Simulation summary

hexagonal TbMn9In2 intermetallic (space group P63/mmc); DFT (PBE); ΔH_f: 0.15 eV atom⁻¹
monoclinic tungsten rhenium telluride WReTe4 (space group P21/m); r2SCAN meta-GGA (remark: doubtful: it includes the strain energy of another functional's geometry); ΔH_f: -0.05 eV atom⁻¹
orthorhombic cadmium mercury zinc selenide CdHgZnSe3 (space group Imm2); PW91 (remark: doubtful: it includes the strain energy of another functional's geometry); ΔH_f: -0.49 eV atom⁻¹
orthorhombic strontium nickel lead oxide SrNi2PbO6 (space group Amm2); PBE+U; ΔH_f: -1.42 eV atom⁻¹
W2Nb2Si3Ge (space group Pmm2); vdW-DF; ΔH_f: 0.00 eV atom⁻¹
M'-YTaO4 (space group P2/c), started as P2/c; DFT (PBE) (remark: doubtful: it includes the strain energy of another functional's geometry); ΔH_f: -3.34 eV atom⁻¹ [expt.: formation enthalpy -2067 kJ/mol (M' monoclinic, powder, 298 K, oxide melt solution calorimetry with literature oxide enthalpies)]
SrZrO3 (space group Cmcm); vdW-DF; ΔH_f: -3.59 eV atom⁻¹ [expt.: SrZrO3 (Pnma): formation enthalpy -1767.3 kJ/mol (298 K)]
cubic magnesium zinc aluminum oxide MgZnAl4O8 (space group F-43m); DFT (PBEsol); ΔH_f: -2.92 eV atom⁻¹
orthorhombic copper nickel chloride CuNiCl4 (space group Cmmm); LAK (remark: doubtful: it includes the strain energy of another functional's geometry); ΔH_f: -0.95 eV atom⁻¹
SrPbHf2O6 (space group P4/mmm); DFT (PBEsol); ΔH_f: -2.95 eV atom⁻¹
AlB3N4 (space group Pmm2); PET-MAD-S 1.6 (machine-learned potential) (remark: doubtful: it includes the strain energy of another functional's geometry); ΔH_f: -0.98 eV atom⁻¹
orthorhombic Pb3GeSn2 (space group Imm2); DFT (PBEsol); ΔH_f: 0.20 eV atom⁻¹